First-principles data

rhombohedral AlCTi<sub>2</sub> [R-3m], neutral Ti on the Al site, calculated in a cell of 28 atoms by DFT (r2SCAN) -> mean radial shift ⟨Δr⟩ of the defect's first neighbours (negative if inward) -0.030 Å, largest displacement of a host atom 0.074 Å
rhombohedral I<sub>2</sub>RbTl(10-10) [R-3m], 4.3 Å thick by N12-SX -> computed bandgap 2.55 eV
Zr4IrGa [I422], neutral Zr-on-Ir antisite, 24-atom cell by DFT (r2SCAN) -> mean radial shift ⟨Δr⟩ of the defect's first neighbours (negative if inward) 0.087 Å, largest displacement of a host atom 0.094 Å
hexagonal B<sub>2</sub>CaPt<sub>6</sub>(10-11) [P6/mmm], 14.4 Å thick by hybrid DFT (HSE06) -> DOS within ~0.2 eV of E<sub>F</sub> 0.295 states/eV per atom
monoclinic ordered Cs<sub>0.2</sub>Rb<sub>0.8</sub>F(010) [C2/m], 4.0 Å thick by DFT (LDA) (remark: doubtful: it includes the strain energy of another functional's geometry) -> surface energy σ 0.42 J/m^2
tetragonal As<sub>2</sub>Ni<sub>7</sub>Te [I4/mmm] by DFT (PBEsol) -> lowest zone-centre optic mode frequency (negative when imaginary) 86.74 cm-1
monoclinic C<sub>4</sub>TaW<sub>2</sub>Zr [P2<sub>1</sub>/m] by hybrid DFT (HSE06) -> DOS within ~0.4 eV of E<sub>F</sub> 0.183 states/eV per atom
trigonal BaBiCl<sub>6</sub>Li [P312] by DFT (r2SCAN) (remark: doubtful) -> orientationally averaged effective hole mass (harmonic average) 2.923 mₑ
Z-phase CrNNb, Hf dopant on a Nb site, 1/8 substitution by DFT (r2SCAN) -> cell parameter a 3.018 Å, cell length c 7.371 Å, mean distance between the dopant and its 5 nearest neighbours 2.193 Å, relative change in volume per atom 0.778 %
monoclinic ordered Cd<sub>0.5</sub>Zn<sub>0.5</sub>S<sub>0.5</sub>Se<sub>0.5</sub>(010) [Pm], 18.1 Å thick by Stillinger-Weber (force field) -> surface energy σ 0.89 J/m^2
trigonal HfSe<sub>6</sub>Zr<sub>2</sub> [P-31m], Ti dopant on a Zr site, 1/6 substitution by PBE0 -> computed maximum gap around the Fermi energy 1.581 eV, computed highest occupied to lowest unoccupied eigenvalue gap 1.581 eV
Cs2SrSn2Se4 [C2/m] by PET-MAD-S 1.6 (machine-learned potential) -> ΔE<sub>f</sub> -1.26 eV/atom
trigonal CoCuGe<sub>2</sub>Hf<sub>2</sub> [P3m1] by DFT (PBEsol) -> average volume per atom 15.3 A^3/atom
orthorhombic AlAs<sub>2</sub>B<sub>2</sub>P [Imm2], neutral As-site vacancy, 30-atom cell, chemical potentials of the pure elements by DFT (r2SCAN) -> E<sub>form</sub> 4.57 eV
CuHgSI [Pna21], (010) surface, 8.3 Å film by DFT (r2SCAN) -> surface energy σ 0.26 J/m^2
orthorhombic Al<sub>2</sub>Ge<sub>2</sub>Sr<sub>3</sub>(010) [Immm], 4.8 Å thick by hybrid DFT (HSE06) -> DOS within ~0.2 eV of E<sub>F</sub> 0.790 states/eV per atom
trigonal HfN<sub>4</sub>Nb<sub>2</sub>V [P3m1], neutral Nb-site vacancy (site 1 of 2), 32-atom cell, chemical potentials of the pure elements by MACE-MPA-0 (machine-learned potential) -> E<sub>form</sub> 2.15 eV
tetragonal Al<sub>2</sub>GeSe(110) [I-42d], 8.1 Å thick by r2SCAN+rVV10 -> IP 5.21 eV
M-fergusonite LuNbO<sub>4</sub> by HSE12 -> computed maximum gap around the Fermi energy 5.792 eV, computed highest occupied to lowest unoccupied eigenvalue gap 5.792 eV
monoclinic Ge<sub>2</sub>PdSr<sub>2</sub> [C2/m], neutral Ge-site vacancy (9-fold site), calculated in a cell of 30 atoms by DFT (r2SCAN) (remark: doubtful: the result may have an error that comes from the set-up or the analysis) -> mean radial shift ⟨Δr⟩ of the defect's first neighbours (negative if inward) 0.228 Å
hexagonal Au<sub>2</sub>U(10-10) [P6/mmm], 16.6 Å thick by DFT (PBEsol) (remark: not the ground state) -> electron work function 4.76 eV
NaNiAsO4 [R-3], N substituting for O (3-fold site), 1 in 24 by r2SCAN+rVV10 (remark: doubtful: the run may have ended in a false, metastable or unconverged electronic or spin state) -> total spin moment per cell 13 μB, largest atomic spin magnetic moment 1.766 μB
Ti2V2AlN3 [P63/mmc], O substituting for N (next to 6 Ti), 16.7% O by DFT (r2SCAN) -> cell parameter a 2.946 Å, cell length c 22.82 Å, mean distance between the dopant and its 6 nearest neighbours 2.199 Å, relative change in volume per atom 0.678 %
orthorhombic RhRu<sub>3</sub> [Imm2] by DFT (r2SCAN) -> cell parameter a 2.703 Å, cell length b 8.550 Å, cell length c 4.686 Å, mass density 12.46 g/cc, average nearest-neighbour interatomic distance 2.635 Å, closest atom–atom distance 2.633 Å
orthorhombic AgO<sub>4</sub>PtSc [Imma], neutral Ag-site vacancy, 28-atom cell, chemical potentials of the pure elements by hybrid DFT (HSE06) (remark: doubtful: it includes the strain energy of another functional's geometry) -> E<sub>form</sub> 1.85 eV
rhombohedral TiW<sub>6</sub> [R-3m], neutral W on the Ti site, 28-site supercell, μ_Ti at the Ti-rich limit by PET-OMAD-S (machine-learned potential) -> E<sub>form</sub> 0.40 eV
rhombohedral P<sub>3</sub>SSc<sub>8</sub>Te<sub>3</sub> [R-3m], neutral S self-interstitial, 30-atom cell, chemical potentials of the pure elements by DFT (r2SCAN) -> E<sub>form</sub> -4.70 eV
monoclinic Cr<sub>2</sub>FeSe<sub>4</sub>(110) [C2/m], 10.2 Å thick by hybrid DFT (HSE06) -> largest atomic spin magnetic moment 3.367 μB
cubic OY<sub>4</sub> [Pm-3m], N dopant on an O site, 1/8 substitution by DFT (LDA) (remark: doubtful: it includes the strain energy of another functional's geometry) -> ΔE<sub>sub</sub> 2.84 eV
A15 AlNb<sub>3</sub> by hybrid DFT (HSE06) (remark: doubtful: it includes the strain energy of another functional's geometry) -> ΔE<sub>f</sub> -0.25 eV/atom [measured: formation enthalpy -77 kJ/mol, or -0.2 eV/atom (powder, 298 K, Knudsen effusion vapour pressure)]
stannite Cu<sub>2</sub>GeS<sub>4</sub>Zn [I-42m], Sn dopant on a S site, 25% Sn substitution by hybrid DFT (HSE06) -> computed maximum gap around the Fermi energy 0.231 eV, computed highest occupied to lowest unoccupied eigenvalue gap 0.231 eV [measured: undoped Cu2GeS4Zn (stannite, I-42m): band gap 2.25 eV (300 K, direct)]
YMn2Pd9 [P4/mmm], Zn substituting for Pd (site 2 of 4), 1 in 18 by DFT (r2SCAN) (remark: not the ground state) -> ΔE<sub>sub</sub> -0.85 eV